Simulation summary

compound; symmetry; system; theory; remark; result; observed
rhombohedral CrWN2; R3m; ↑↑↓; r²SCAN-L; -; magnetization M 0.19 μB/atom; -
rhombohedral MgCd4S3Te2; R3m; uniaxial [0001] strain of +3%, laterally clamped; HSE06; -; "mean nearest-neighbour (NN) spacing 2.643 angstrom; minimum distance from S to its nearest neighbors 2.575 angstrom; longest S–neighbour distance in the first coordination sphere 2.630 angstrom"; -
CsPrS2; R-3m; -; r²SCAN; -; largest local magnetic moment (spin contribution) 1.864 Bohr magnetons; -
orthorhombic Ga4AlInN6; Cmmm; uniaxial strain ∥ [001]: -1.6%; PBEsol; doubtful: the gap is so narrow that the bands may be crossed or inverted; theoretical lowest direct bandgap 1.232 eV; -
orthorhombic UPt; Cmcm; +2.4% biaxial strain parallel to (001); PBEsol; doubtful: a label or description may not fit the structure that was computed; cell volume per atom 20.4 Å^3/atom; unstrained UPt (Cmcm): volume 21.93 Å³/atom (diffraction)
V2MoSe6; P1; P1 order; BEEF-vdW; -; theoretical energy gap 0.00 eV; -
trigonal Co3Pd2Pt3; P3m1; -; LDA; -; cell volume per atom 13.1 Å^3/atom; -
hexagonal CsNbCl3; P6_3/mmc; -; LDA; doubtful: the k-mesh, or the interpolation on it, may be too coarse; density of states within about 0.2 eV of the Fermi energy 0.097 states/eV per atom; -
rhombohedral TaNb6Co6; R-3m; +0.75% biaxial strain parallel to (10-10); r²SCAN; -; "c 26.02 angstrom; calculated density 9.807 g/cm³; mean nearest-neighbour (NN) spacing 2.536 angstrom; minimum distance from Ta to its nearest neighbors 2.511 angstrom; longest Ta–neighbour distance in the first coordination sphere 2.515 angstrom; strain perpendicular to the (10-10) plane -0.533 %"; -
Rh2Cu7; Fmmm; -; PBEsol; -; ΔHf 0.04 eV atom⁻¹; -
orthorhombic Co7Pt; Fmm2; lattice fixed to that of Ru7Pt; LAK; -; "density of states within about 0.2 eV of the Fermi energy 0.788 states/eV per atom; spin polarization P close to the Fermi level -68.63 %; largest local magnetic moment (spin contribution) 2.153 Bohr magnetons"; -
cubic perovskite RbPbCl3; Pm-3m; -; WC; -; theoretical energy gap 1.93 eV; -